Calculated properties

ordered CuIn₀.₅Al₀.₅Te₂ (I4̄, no. 82) by r2SCAN+rVV10 -> calculated bandgap 0.99 eV
Mn3Ga2O8 (C2/m) by HSE06 -> calculated smallest direct band-gap energy E_g,dir 2.64 eV
Nd₂NiCoO₆ (P2₁/c, no. 14) by HSE06 (remark: 4f levels left out) -> calculated smallest direct band-gap energy E_g,dir 1.96 eV
Co₈Al₁₆O (R3̄m, no. 166), ISPIN = 1 by r2SCAN -> cell volume per atom 12.6 Å^3/atom
FeB-type TiSi (Pnma) by PBEsol -> ρ_calc 4.35 g cm⁻³, energy relative to competing phases -36 meV atom⁻¹, density of states at the Fermi level 0.26 per eV per atom; vs experimental value: density = 4.34 g/cm³ (FeB type)
Ba₂UO₂(PO₄)₂ (C2/m, no. 12) by r2SCAN -> ρ_calc 5.19 g cm⁻³, energy relative to competing phases 6 meV atom⁻¹, cohesive energy (E_coh) 6.08 eV per atom
K₂Ti₈O₁₇ (C2/m, no. 12) by r2SCAN+U -> ΔH_f -3.19 eV per atom
La2Ce2O7 (Fd-3m) by the study of doping limits (r2SCAN, against HSE06's band edges) -> n-type pinning energy below the CBM 1.34 eV, E_pin(p-type) − E_VBM 1.22 eV, lesser of the p-type doping limit above E_V and the n-type doping limit below E_C 1.22 eV
La₆Sn₃O₂ (I4/mmm, no. 139), (001)-oriented surface by r2SCAN (remark: on (001), next to La and Sn, at a higher saddle than the lowest, with the bond at 1.90 Å) -> r2SCAN saddle-point energy for N₂ dissociation 0.756 eV
LiSr₄B₃N₆ (Im3̄m, no. 229) by an optimally tuned hybrid (PBE-based, with a spin-orbit correction) -> min. direct gap minus E_g (optimally tuned hybrid DFT) 0.99 eV
SiSe (Pnma, no. 62) by r2SCAN+D4 -> net magnetization 0.00 Bohr magnetons per atom
Sm₂Ti₂O₅S₂ (I4/mmm, no. 139) by r2SCAN+rVV10 -> cell volume per atom 15.2 Å^3/atom; vs experimental value: volume = 15.22 Å³/atom (diffraction)
CuCdIn₄ (P4/mcc, no. 124) by r2SCAN -> ΔH_f 0.00 eV per atom
CaHfN₂ (R3̄m, no. 166), (101̄4)-oriented surface, atoms: as cut by r2SCAN+rVV10 -> ionization potential (semilocal DFT) 3.90 eV, semilocal EA 3.08 eV
Li₃As (P6₃/mmc, no. 194) by r2SCAN -> ΔH_f -0.82 eV per atom; vs experimental value: formation enthalpy = -340 kJ/mol, or -0.881 eV/atom
6H-SrMnO₃ (P6₃/mmc, no. 194) by r2SCAN -> largest atom-resolved magnetic moment 2.39 μ_B, magnetization 0.00 T, E(lowest non-FM order) − E(FM) -97 meV per magnetic atom; vs experimental value: SrMnO3 (cubic, Pm-3m): ordered moment = 2.6 μB (for Mn, 77 K)